{"compound": "Bi2GeO5", "space_group": "No. 36", "system": "(001)-plane biaxial strain: +3%", "method": "r²SCAN", "lowest optical phonon at the zone centre (negative if imaginary) [cm⁻¹]": 35.59, "mean electronic relative permittivity": 4.724, "long-wavelength refractive index (mean over directions)": 2.174}
{"compound": "TaVIr2O8", "space_group": "Immm", "system": "+1% biaxial strain in the (001) plane", "method": "r²SCAN", "net magnetic moment [μB/atom]": 0.04}
{"compound": "Zn2SeSF2", "space_group": "No. 1", "method": "r²SCAN", "static dielectric constant": 5.7}
{"compound": "RbPtF6", "space_group": "No. 166", "method": "SevenNet-l3i5 (machine-learned potential)", "shear modulus (Hill average) [GPa]": 4.80, "Young's modulus (Hill average) [GPa]": 12.88, "Poisson's ratio (Hill average)": 0.342, "longitudinal speed of sound in a polycrystal [km/s]": 2.039, "transverse speed of sound in a polycrystal [km/s]": 0.999, "elastic Debye temperature [K]": 129.8}
{"compound": "NbMoSi", "space_group": "No. 69", "method": "r²SCAN", "phonon-limited resistivity at 300 K [μΩ cm]": 48.2}
{"compound": "chalcopyrite CuAlTe2", "method": "r²SCAN+D3(BJ)", "formation energy [eV/atom]": -0.39}
{"compound": "ThSi2-type BaGe2", "method": "SCAN", "density of states within about 0.2 eV of the Fermi level [states/eV per atom]": 0.369}
{"compound": "Ga2SeTe2", "space_group": "No. 9", "method": "r²SCAN", "lowest optical phonon at the zone centre (negative if imaginary) [cm⁻¹]": 42.05, "mean electronic relative permittivity": 7.975, "long-wavelength refractive index (mean over directions)": 2.824}
{"compound": "GaAl2P2As", "space_group": "I-4m2", "method": "PBEsol", "volume [Å³/atom]": 21.1}
{"compound": "SnPtS4", "space_group": "No. 164", "method": "r²SCAN+rVV10", "hole mass (harmonic mean over directions) [m_e]": 1.162}
{"compound": "In2STeSe", "space_group": "No. 9", "method": "LDA", "remark": "doubtful: it includes the strain energy of another functional's geometry", "formation energy [eV/atom]": -0.41}
{"compound": "D022 TaNi3", "space_group": "I4/mmm", "method": "LDA", "density of states within about 0.2 eV of the Fermi level [states/eV per atom]": 0.359, "mean Fermi velocity [10⁵ m/s]": 4.530}
{"compound": "SrMg6In2", "space_group": "No. 123", "method": "TM", "volume [Å³/atom]": 25.1}
{"compound": "RbKBaSnI6", "space_group": "No. 146", "method": "HSE06", "elastic constant C33 [GPa]": 14.67, "elastic constant C44 [GPa]": 5.87, "highest zone-centre vibration of the computed cell [cm⁻¹]": 103.3, "energy of mixing from K2BaSnI6 and Rb2BaSnI6 in the R3 structure [meV/atom]": 1.369, "Poisson's ratio (Hill average)": 0.359, "longitudinal speed of sound in a polycrystal [km/s]": 2.264}
{"compound": "PtCuPS2", "space_group": "Cmc21", "method": "PET-OMAD-S (machine-learned potential)", "formation energy [eV/atom]": -0.53}
{"compound": "V3NbN4", "space_group": "Pmm2", "method": "AM05", "remark": "doubtful: it includes the strain energy of another functional's geometry", "formation energy [eV/atom]": -1.20}
{"compound": "Co3Cd2B2", "space_group": "Cmmm", "method": "r²SCAN", "formation energy [eV/atom]": 0.04}
{"compound": "LaSc2NC2", "space_group": "P-3m1", "method": "PBEsol", "lowest optical phonon at the zone centre (negative if imaginary) [cm⁻¹]": 114.2}
{"compound": "Sr2PtRh3", "space_group": "R-3m", "method": "PBEsol", "elastic constant C33 [GPa]": 222.0, "elastic constant C44 [GPa]": 59.09, "Drude plasma energy (mean over directions) [eV]": 4.201, "Drude plasma energy (in the basal plane) [eV]": 4.199, "Drude plasma energy (along c) [eV]": 4.204, "resistivity times mean free path, ρλ (mean over directions) [10⁻¹⁶ Ω m²]": 12.82}
{"compound": "NbZn2", "space_group": "Immm", "system": "on the lattice of NbPd2", "method": "WC", "density of states within about 0.2 eV of the Fermi level [states/eV per atom]": 1.011, "mean Fermi velocity [10⁵ m/s]": 2.990}
{"compound": "W2Al2S5O3", "space_group": "P1", "method": "AM05", "density of states within about 0.4 eV of the Fermi level [states/eV per atom]": 0.318, "energy of mixing from WAlO4 and WAlS4 in the P21/c structure [meV/atom]": 103.8}
{"compound": "In2Ga5N7", "space_group": "No. 119", "method": "r²SCAN", "remark": "without LO-TO splitting", "highest zone-center phonon frequency [cm-1]": 688}
{"compound": "InVO4-I", "experiment": "InVO4 (Cmcm): volume = 13.53 Å³/atom (diffraction)", "method": "r²SCAN", "volume [Å³/atom]": 13.8}
{"compound": "Mo2CuAl", "space_group": "No. 123", "system": "same cell size and shape as Ti2CuAl", "method": "PBEsol", "calculated band gap [eV]": 0.00}